We ran r2SCAN meta-GGA on orthorhombic Ga3Ni2Ca [#63] and found that its cell volume per atom is 16.1 Å³/atom.
When Cu2CdGeTe2S2 [C2] is calculated with r2SCAN meta-GGA, the cell volume per atom is 23.9 Å³/atom.
When triclinic Al4Y4O11 [#1] is calculated with r2SCAN meta-GGA, the cell volume per atom is 10.7 Å³/atom.
When hexagonal Ho3LiGeS7 [#173] is calculated with r2SCAN meta-GGA, the cell volume per atom is 20.1 Å³/atom.
When MnIr [P-6m2] is calculated with r2SCAN meta-GGA, the cell volume per atom is 13.9 Å³/atom. Experiment gives MnIr (P4/mmm) a volume of 13.53 Å³/atom (diffraction).
When tetragonal PdSbO4 [#109] is calculated with r²SCAN+rVV10, the cell volume per atom is 11.5 Å³/atom.
We ran HSE06+D3 on orthorhombic PtK2Te2 [#71] and found that its cell volume per atom is 29.9 Å³/atom.
When RaFeO3 [P4/mbm] is calculated with r2SCAN meta-GGA, the cell volume per atom is 13.3 Å³/atom.
When orthorhombic GaTa3N [#63] is calculated with r2SCAN meta-GGA, the cell volume per atom is 14.3 Å³/atom.
When TiTaMo [C2/m] is calculated with r2SCAN meta-GGA, the cell volume per atom is 16.7 Å³/atom.
When Ta2SbO6F [Imma] is calculated with r2SCAN meta-GGA, the cell volume per atom is 14.2 Å³/atom.
We ran r2SCAN meta-GGA on monoclinic Nb2TiC2 [#15] and found that its cell volume per atom is 12.9 Å³/atom.